Sr3SnSe4 (strontium tin selenide) (R3m) (start: r²SCAN) was studied in GW (G0W0 from r2SCAN), where its theoretical band gap equals 1.7 eV.

Within r2SCAN, MoCoP2 (molybdenum cobalt phosphide) (P6_3/mmc) is found to have a plasma energy in r2SCAN of 4.44 eV, a resistivity at 300 K of a square wire 8 nm wide in r2SCAN of 31.2 μΩ cm, a phonon-limited resistivity at 77 K by Ziman's formula in r2SCAN of 3.46 μΩ cm, a rise of the phonon-limited resistivity with temperature at 300 K in r2SCAN of 0.39 % per K, a Drude lifetime of the electrons at 300 K of 9.1 fs and a ratio of the highest to the lowest resistivity by direction in r2SCAN of 1.36.

Within r2SCAN, Ba2CaBr6 (barium calcium bromide) (Immm) is found to have an electronic permittivity of 3.17, a lowest optical vibration of 43 cm⁻¹ and a top vibration frequency of 179 cm⁻¹.

NaNH2 (Cmcm) was studied in r2SCAN+D3, where its formation energy equals -0.4 eV/atom. Experiment gives NaNH2 (Fddd) a formation enthalpy of -123.8 kJ/mol (298.15 K).

Within r2SCAN, Hg2Ta2O7 (mercury tantalum oxide) (Imma) is found to have a net magnetic moment of 0.0 μB/atom.

intermetallic ScMgCd2 (Fm-3m) was studied in phonons alone in PBEsol, at 300 K, where its mean free path of electrons at 300 K equals 14.1 nm.

Within r2SCAN, KMgCl3 (P4/mbm) (remark: without LO-TO splitting) is found to have a highest zone-center phonon frequency of 286 cm-1.

MgZn2-type YbCd2 was studied in r2SCAN, where its formation energy equals -0.4 eV/atom.

Within r2SCAN, Ca2PbMoO6 (calcium lead molybdenum oxide) (P2_1) is found to have a formation energy of -2.5 eV/atom.

Se (C2/m) was studied in rev-vdW-DF2, where its volume equals 24 Å³/atom. As measured, Se (P21/c) has a volume of 29.25 Å³/atom (150 K, diffraction).

Within Boltzmann equation in PET-MAD (on a structure that the potential relaxed and DFT didn't), LiScF4 (I41/a) (temperature: 300) is found to have a mean lattice thermal conductivity at 300 K by the Boltzmann equation in a learned potential of 5.10 W/(m K), a lattice thermal conductivity in its best direction at 300 K by the Boltzmann equation in a learned potential of 5.20 W/(m K), a lattice thermal conductivity in its worst direction at 300 K by the Boltzmann equation in a learned potential of 5.10 W/(m K), a ratio of the best direction's lattice thermal conductivity to the worst's at 300 K by the Boltzmann equation in a learned potential of 1.03, a mean lattice thermal conductivity with one isotope of each element at 300 K by the Boltzmann equation in a learned potential of 5.10 W/(m K) and a mean width of the phonons, as a share of their frequency, at 300 K by the Boltzmann equation in a learned potential of 3.3 %.

Within r2SCAN, Li5TiN3 (lithium titanium nitride) (I-4m2) is found to have a formation energy of -0.8 eV/atom.

Within HSE06+D3, NaSnP (R3m) is found to have a net magnetic moment of 0.0 μB/atom.

Within r2SCAN, SrPd2Ga (R-3m) is found to have a net magnetic moment of 0.0 μB/atom.

Mg2Pd (I4/mcm) was studied in PBEsol, where its phonon-limited resistivity at 300 K along the best direction equals 6.02 μΩ cm, its ratio of the highest to the lowest resistivity by direction equals 2.00, its phonon-limited resistivity at 77 K by Ziman's formula equals 1.09 μΩ cm, its rise of the phonon-limited resistivity with temperature at 300 K equals 0.37 % per K, its Drude lifetime of the electrons at 300 K equals 25.6 fs and its plasma energy in PBEsol equals 5.15 eV.

intermetallic Li2NiAl (F-43m) was studied in r2SCAN, where its volume equals 13 Å³/atom.

Within r2SCAN, averaged at 300 K, LiSbS2 (Cc) is found to have a mean hole mass of 0.27 mₑ.

K2GaSb2 (potassium gallium antimonide) (Pnma) (temperature: 300) was studied in r2SCAN+rVV10, where its lattice thermal conductivity in its best direction at 300 K by the Boltzmann equation in r2SCAN equals 0.47 W/(m K), its mean lattice thermal conductivity with one isotope of each element at 300 K by the Boltzmann equation in r2SCAN equals 0.46 W/(m K), its share of the heat-carrying phonons' scattering that is by four-phonon collisions at 300 K by the Boltzmann equation in r2SCAN equals 8 % and its free path beyond which half of the heat is carried at 300 K by the Boltzmann equation in r2SCAN equals 18.5 nm.

Within time-dependent LDA, SrHCl (P4/nmm) is found to have a main peak of electron energy loss by TDDFT of 28.1 eV.

Within r2SCAN+rVV10, HfGeTe3 (P2_1/m) is found to have a density of 6.86 g/cm³, an energy above competing phases of 29 meV/atom, a cohesive energy of 4.24 eV/atom and a states at Fermi level of 0.07 per eV per atom.

TlI (thallium iodide) (Fm-3m) was studied in HSE06, where its theoretical least direct gap equals 2.59 eV. Experiment gives TlI (Cmcm) a band gap of 2.79 eV.

Within r2SCAN, Ho3Sc (Pm-3m) (no spin) is found to have a density of 7.60 g/cm³ and a states at Fermi level of 1.658 per eV per atom.

Within LDA, KHS (R3m) is found to have a depth of absorption at 30.4 nm by TDDFT of 71.8 nm, a depth of absorption at 58.4 nm by TDDFT of 15.2 nm, a reflectance at 30.4 nm by TDDFT of 0.41 %, a reflectance at 58.4 nm by TDDFT of 3.0 % and a depth of absorption at 30.4 nm over that at 58.4 nm of 4.7.

Li2SnGeF6 (R3m) was studied in r2SCAN, where its volume equals 14 Å³/atom.